DFT results

According to r²SCAN, Sn3Pb3S2Se4 (P-3m1) (+0.75% uniaxial strain along [1-100]) has a lattice parameter a of 4.285 Å, a cell length c of 20.86 Å, a ρ_calc of 6.831 g/cm^3, a ⟨dNN⟩ of 3.000 Å, a shortest center-to-vertex distance in the Pb coordination polyhedron of 2.989 Å and a maximum first-shell bond length around lead of 3.084 Å.

According to PET-OMAD-S (machine-learned potential), Ba2RhPd (R3m) (+2.25% uniaxial strain along [1-100]) has an average volume per atom of 37.2 Å³/atom.

At the r²SCAN level, Zn6AuPdIr4 (I4/mmm) (-1% uniaxial strain along [001]) (remark: without LO-TO splitting) shows a top zone-centre optical mode of 237 cm^-1.

According to r²SCAN, AlGaHgTe4 (I-4) has an average volume per atom of 32.9 Å³/atom.

According to HSE, ordered Cd0.25Zn0.75Te0.25S0.25Se0.5 (Amm2) has a ΔEf of -0.72 eV per atom.

At the GGA-PBEsol level, MoZnN2 (P6_3mc) (+1% biaxial strain in the (10-10) plane) shows an average volume per atom of 10.5 Å³/atom.

According to DFT-LDA, InS (R-3m) (remark: doubtful: it includes the strain energy of another functional's geometry) has a ΔE (vs. Pnnm phase) of 20.31 meV/atom.

At the r²SCAN level, YSrSi4 (I-4m2) shows a density of states N(E) averaged over approximately EF ± 0.2 eV of 0.302 states/eV per atom.

According to G0W0+BSE, PbGaIO6 (P312) has a binding energy of the lowest zero-momentum exciton of 0.533 eV, a first bright exciton energy EX of 4.291 eV and a refractive index n at 589 nm with electron-hole interaction of 2.014.

According to PBEsol+D3(BJ), carbon dioxide (P4_2/mnm) (at 2 GPa) has an average volume per atom of 11.9 Å³/atom. Experimentally, CO2 (Pa-3) at ambient pressure has a volume of 14.82 Å³/atom (150 K, diffraction).

According to AK13, Ga5In2P3Sb4 (R3m) (remark: doubtful: so small a gap may close between the k-points) has a calculated E_gap of 0.09 eV.

According to r²SCAN, ordered Zn0.5Cd0.5SnPAs (C2) has a minimum optical phonon frequency ω_min at the Γ point (imaginary modes negative) of 61.97 cm^-1.

According to HSE, ordered Ba3Al0.5Ga0.5O5 (I-42m) has a density of states N(E) averaged over approximately EF ± 0.4 eV of 0.634 states/eV per atom and a ΔH_mix relative to Ba3AlO5 (I4/mcm) and Ba3GaO5 (I4/mcm) of 0.375 meV/atom.

According to PET-OMat-S (machine-learned potential), Cr2YGeSi (I4mm) (remark: not the ground state) has an average volume per atom of 16.5 Å³/atom.

At the PET-MAD-S 1.6 (machine-learned potential) level, RuWV4 (Cmmm) (-1% biaxial strain in the (001) plane) shows a minimum optical phonon frequency ω_min at the Γ point (imaginary modes negative) of 156.2 cm^-1.

At the HSE level, Sc3As2S (P-3m1) (+1.2% biaxial strain in the (0001) plane) shows an average volume per atom of 19.8 Å³/atom.

According to GGA-PBEsol, TiTa2Si3C6 (P3m1) (+2.4% shear strain between [0001] and [11-20]) has a density of states N(E) averaged over approximately EF ± 0.4 eV of 0.310 states/eV per atom, a strain-induced change in total energy of 0.969 meV/atom and a shearing stress (τ) of 1.087 GPa.

At the r²SCAN level, Ti2WTaC4 (R3m) shows a minimum optical phonon frequency ω_min at the Γ point (imaginary modes negative) of 83.39 cm^-1.

At the HSE03 level, ZnLaPO (R-3m) (-4.5% uniaxial strain along [11-20]) shows an average volume per atom of 18.1 Å³/atom.

At the r²SCAN level, ordered Tl2Sb0.5As0.5Bi (I-4) shows a ρ_calc of 7.939 g/cm^3, a ⟨dNN⟩ of 2.822 Å, a lattice parameter a of 6.704 Å, a cell length c of 13.33 Å and an average of the 4 shortest interatomic distances from the Tl site of 2.900 Å.

At the r²SCAN level, Na2Cs2SIBr (I4mm) shows a ΔEf of -1.60 eV per atom.

According to HSE, NbScSrBaO6 (Cm) (+1% biaxial strain in the (001) plane) has a calculated E_gap of 4.30 eV.

At the r²SCAN level, SnSi5Ge4 (Imm2) shows a hole effective mass (harmonic mean over directions) of 0.161 mₑ, a maximum zone-centre phonon frequency ω_max of the modelled cell of 405.9 cm^-1 and a ΔH_mix relative to SnGe9 (Imm2) and SnSi9 (Imm2) of 20.63 meV/atom.

According to GGA-PBEsol, Au2GaSb (R-3m) has an average volume per atom of 20.3 Å³/atom.